GGA-PBEsol gives BaRaTe6 [P-4] (remark: doubtful) an average high-frequency dielectric constant of 17.61 and a mean long-wavelength refractive index of 4.197. GGA-PBEsol predicts that Zn₃Si [Cmmm, No. 65] has a νH of 0.401, a longitudinal sound velocity vl (polycrystalline) of 4.239 km s⁻¹, a transverse sound velocity vt of the polycrystalline aggregate of 1.721 km s⁻¹ and a θD from elastic constants of 238.4 K. HSE predicts that MnPdNi₄ [F4̄3m, No. 216] (remark: doubtful) has a spin polarisation near the Fermi level of -47.79 %. PET-OMat-S (machine-learned potential) predicts that SrCu₄Sb₂ [R3̄m, No. 166] (remark: without LO-TO splitting) has a top zone-centre optical mode of 184 cm⁻¹. r²SCAN gives ordered In₀.₃₇₅Ga₀.₆₂₅Sb [I4̄m2, No. 119] a mean κ_lat (T = 300 K) of 14.03 W/mK, a lattice contribution to the thermal conductivity normal to the c axis at 300 K of 14.25 W/mK, a lattice thermal conductivity parallel to c (300 K) of 13.60 W/mK and an isotropic average of the lattice thermal conductivity tensor at 300 K in the absence of isotopic disorder of 14.16 W/mK. r²SCAN+D3(BJ) gives 2H-tantalum disulfide [P6₃/mmc, No. 194] (+1.5% uniaxial deformation along [112̄0]) an atomic volume of 19.4 Å³/atom. In experiments on unstrained TaS2 (P63/mmc), the volume is 19.18 Å³/atom (diffraction). GGA-PBEsol predicts that sodium bismuth sulfide [R3̄m, No. 166] has a ρ of 5.240 g cm⁻³, a nearest-neighbor distance averaged over all atoms of 2.841 angstrom, a unit cell dimension a of 4.014 angstrom, a cell length c of 20.17 angstrom and an average of the 6 shortest interatomic distances from the Bi site of 2.819 angstrom. GGA-PBEsol predicts that TaRhNi4 [F-43m] (-1.5% biaxial strain in the (001) plane) (remark: without LO-TO splitting) has a top zone-centre optical mode of 455 cm⁻¹. HSE predicts that Ga₅N₄As [I4̄m2, No. 119] (lattice parameters set to Al₅N₄As values) has a theoretical band-gap energy of 0.00 eV. LDA predicts that SrAg₂Te₂ [P3̄m1, No. 164] has an atomic volume of 27.0 Å³/atom. r²SCAN gives Ba2Sc2O5 [P4/mmm] an atomic volume of 15.7 Å³/atom. PET-OMat-S (machine-learned potential) predicts that Ni2STe [P-4m2] (remark: without LO-TO splitting) has a top zone-centre optical mode of 406 cm⁻¹. SevenNet-l3i5 (machine-learned potential) gives Fe₄RuIrAl₆ [I4/mmm, No. 139] an atomic volume of 12.3 Å³/atom. HSE predicts that NaAg₄Br₅ [I4/mmm, No. 139] (+1.6% biaxial strain parallel to (001)) has an out-of-plane strain normal to (001) of -1.536 %. AM05 predicts that NiRu [Pm-3m] (on the lattice of NiMn) has a D(E) averaged from about 0.2 eV below to about 0.2 eV above EF of 1.134 states/eV per atom, a ⟨vF⟩ of 4.236 10⁵ m/s and a largest local magnetic moment (spin contribution) of 0.000 μB. r²SCAN gives LaCuMnGe₂ [I4̄m2, No. 119] an atomic volume of 19.0 Å³/atom. LDA predicts that dicobalt boride [I4/mcm, No. 140] (-0.8% biaxial strain parallel to (001)) has a theoretical band-gap energy of 0.00 eV. As measured, unstrained Co2B (I4/mcm) has a band gap of 0 eV (a metal, no gap). HSE predicts that In₅N₄P [R3m, No. 160] has a D(E) averaged from about 0.2 eV below to about 0.2 eV above EF of 0.059 states/eV per atom. GGA-PBEsol gives Cu₄AgIn [Cmmm, No. 65] a ρ of 9.605 g cm⁻³, a nearest-neighbor distance averaged over all atoms of 2.536 angstrom, a unit cell dimension a of 4.237 angstrom, a b-axis lattice constant of 9.209 angstrom, a cell length c of 4.225 angstrom and an average of the 12 shortest interatomic distances from the Cu site of 2.711 angstrom. GGA-PBEsol predicts that NbCoNiAl [F4̄3m, No. 216] has a θD from elastic constants of 362.1 K. GGA-PBEsol predicts that hafnium monosilicide [Cmcm, No. 63] has a compression modulus of 163 GPa. r²SCAN+D4 gives CaMgZn₂Ga [I4̄m2, No. 119] a D(E) averaged from about 0.2 eV below to about 0.2 eV above EF of 0.444 states/eV per atom. GGA-PBEsol gives CdBe₂Zn₂Se₅ [R3m, No. 160] a CBM effective mass of 0.13 mₑ. r²SCAN predicts that ordered Ge₀.₅Si₀.₅O₂ [Cmmm, No. 65] (-3% biaxial strain parallel to (001)) has a unit cell dimension a of 5.866 angstrom, a b-axis lattice constant of 5.929 angstrom, a cell length c of 2.828 angstrom, a ρ of 5.561 g cm⁻³, a nearest-neighbor distance averaged over all atoms of 1.774 angstrom and a shortest Ge nearest-neighbour distance of 1.849 angstrom. r²SCAN predicts that Hf₃CN₂ [Immm, No. 71] has a ΔHf of -1.70 eV atom⁻¹. r²SCAN predicts that Fe₂Al [P3̄m1, No. 164] has an atomic volume of 12.3 Å³/atom. LDA (VWN) predicts that La2Au [R-3m] has a D(E) averaged from about 0.2 eV below to about 0.2 eV above EF of 1.617 states/eV per atom and a ⟨vF⟩ of 2.447 10⁵ m/s. AM05 predicts that ordered CdSe₀.₆Te₀.₄ [Imm2, No. 44] (-0.8% biaxial strain parallel to (010)) has a theoretical Eg^dir of 0.401 eV. Experiment gives CdSe0.6Te0.4 (hexagonal, P63mc) a band gap of 1.55 eV (film, optical absorption). r²SCAN gives Sr₂LuWO₆ [C2/m, No. 12] (sheared by +6.75% between the [100] and [010] axes) a D(E) averaged from about 0.2 eV below to about 0.2 eV above EF of 0.362 states/eV per atom, a strain-induced change in total energy of 10.50 meV atom⁻¹ and a shear stress σs of 4.144 GPa. PET-OMAD-S (machine-learned potential) gives Ti₄ZnInO₂ [P6̄m2, No. 187] (-1.2% biaxial strain parallel to (101̄0)) a strain-induced change in total energy of 3.166 meV atom⁻¹ and a mean in-plane stress (negative in compression) of -3.057 GPa. r²SCAN gives TaTiNb₄Si₄ [P4/m, No. 83] a unit cell dimension a of 6.686 angstrom, a cell length c of 3.501 angstrom, a ρ of 7.563 g cm⁻³, a nearest-neighbor distance averaged over all atoms of 2.521 angstrom and an average distance d_avg from Nb to the 6 nearest atoms of 2.645 angstrom. GGA-PBEsol predicts that LaCu₃ [R3̄m, No. 166] (lattice parameters set to SrCu₃ values) has an in-plane ρλ product of 10.38 10⁻¹⁶ Ω m² and a bulk resistivity × MFP, c direction of 15.81 10⁻¹⁶ Ω m².